Calculated properties

We ran DFT (LDA) on ordered Sn0.75Ge0.25Se (space group R3m) (remark: doubtful: the gap is so narrow that the bands may be crossed or inverted) and found that its calculated band gap E_g is 0.1 eV. When Pb2SeTe (space group Pmn21) is calculated with GW (G0W0@r2SCAN), the calculated band gap E_g is 1.0 eV. In experiments on PbSe0.5Te0.5 (alloy, Fm-3m), the band gap is 0.3 eV (300 K, optical gap). When Ag6Ge2O7 (space group P2_1) (uniaxial [001] strain of -2%) is calculated with TM (remark: doubtful: the gap is so narrow that the bands may be crossed or inverted), the calculated band gap E_g is 0.1 eV. We ran DFT-HSE06 on AlMn2 (space group I4/mmm) (under biaxial strain of -0.5% in the (110) plane) and found that its calculated band gap E_g is 0.0 eV. When Al3Ni2Ru (space group P-3m1) is calculated with rev-vdW-DF2, the calculated band gap E_g is 0.0 eV. When ErZrCo2 (space group P4/mmm) is calculated with PBEsol+SOC, the calculated band gap E_g is 0.0 eV. When Ti3VCrN5 (space group R3m) (+2% biaxial strain in the (0001) plane) is calculated with MGGAC, the calculated band gap E_g is 0.0 eV. We ran DFT-r2SCAN on CdAuTlS2 (space group P2/c) and found that its calculated band gap E_g is 1.2 eV. We ran HSE06+D3 on WSe2 (space group P-6m2) (under biaxial strain of -1.5% in the (0001) plane) and found that its calculated band gap E_g is 1.7 eV. In the lab, unstrained WSe2 (P63/mmc) shows a band gap of 1.22 eV (indirect). We ran SCAN+rVV10 on Cu2ZnSiSe4 (space group Pmn21) (-1% biaxial strain in the (010) plane) and found that its calculated band gap E_g is 0.9 eV. When unstrained Cu2ZnSiSe4 (orthorhombic, wurtzite-derived, Pmn21) is measured, the band gap is 2.2 eV. When Zr3PO (space group R3) (R3-ordered, unlike-pair fraction 62%) is calculated with DFT-PBEsol, the calculated band gap E_g is 0.0 eV. When Al2CuCo (space group I4/mmm) (uniaxial [110] strain of -1%) is calculated with LAK, the calculated band gap E_g is 0.0 eV. When C15H10O2 (space group P-1) is calculated with r2SCAN+D3(BJ), the calculated band gap E_g is 1.9 eV. When Cu2Ag2Pd3 (space group C2/m) is calculated with DFT-HSE06, the calculated band gap E_g is 0.0 eV. We ran GW (G0W0@PBEsol) on AuNaH2S2 (space group Pm) and found that its calculated band gap E_g is 2.1 eV. When ZrTeSe4 (space group C2/m) (under biaxial strain of -1.5% in the (100) plane) is calculated with DFT (LDA), the calculated band gap E_g is 0.6 eV. We ran PBE0-1/3 on Zn3Se2Te (space group I-4m2) and found that its calculated band gap E_g is 3.2 eV. We ran DFT-HSE06 on CuAg (space group P4/mmm) (ε = +2% along [100], all other strain components zero) and found that its calculated band gap E_g is 0.0 eV. When Rb2HgSnSe4 (space group I-42m) (on the lattice of K2HgSnSe4) is calculated with DD-r2SCANH, the calculated band gap E_g is 2.7 eV. When ordered HfSi0.5Ge0.5O4 (space group I-4m2) is calculated with DFT-HSE06, the calculated band gap E_g is 7.0 eV. When ordered TiSSe0.5Te0.5 (space group Pm) is calculated with r2SCAN+SOC, the calculated band gap E_g is 0.0 eV. We ran WC on Pd3SeS5 (space group R3) and found that its calculated band gap E_g is 0.0 eV. We ran M05 on AuAlSe2 (space group I-42d) and found that its calculated band gap E_g is 2.4 eV. We ran rMS-RPBEl on Cu2Co5V (space group I4/mmm) (remark: doubtful) and found that its calculated band gap E_g is 0.0 eV. We ran vdW-DF2 on C16H24Cl2N2O4 (space group P-1) (under biaxial strain of +2% in the (001) plane) and found that its calculated band gap E_g is 1.6 eV. When HfZrTiSe6 (space group Cm) (+2% uniaxial strain along [100]) is calculated with GAM (remark: doubtful: the gap is so narrow that the bands may be crossed or inverted), the calculated band gap E_g is 0.1 eV. When GeIBr2 (space group C2/m) is calculated with CAM-B3LYP, the calculated band gap E_g is 5.9 eV. We ran LDA+U on ordered ZnHf0.5Zr0.5N2 (space group P2/m) and found that its calculated band gap E_g is 1.1 eV. We ran r2SCAN+SOC on SnPbS3 (space group Cmcm) and found that its calculated band gap E_g is 1.2 eV. In the lab, SnPbS3 (orthorhombic, Pnma) shows a band gap of 1.05 eV. We ran HSE12s on AlGa5N3P3 (space group P3m1) and found that its calculated band gap E_g is 0.0 eV. We ran DFT-r2SCAN on alpha-quartz SiO2 (space group P3_221) and found that its calculated band gap E_g is 6.6 eV. When it is measured, the band gap is 8.9 eV (α-quartz). We ran DFT-r2SCAN on Ir4Fe5 (space group I4/mmm) (remark: not the ground state) and found that its calculated band gap E_g is 0.0 eV.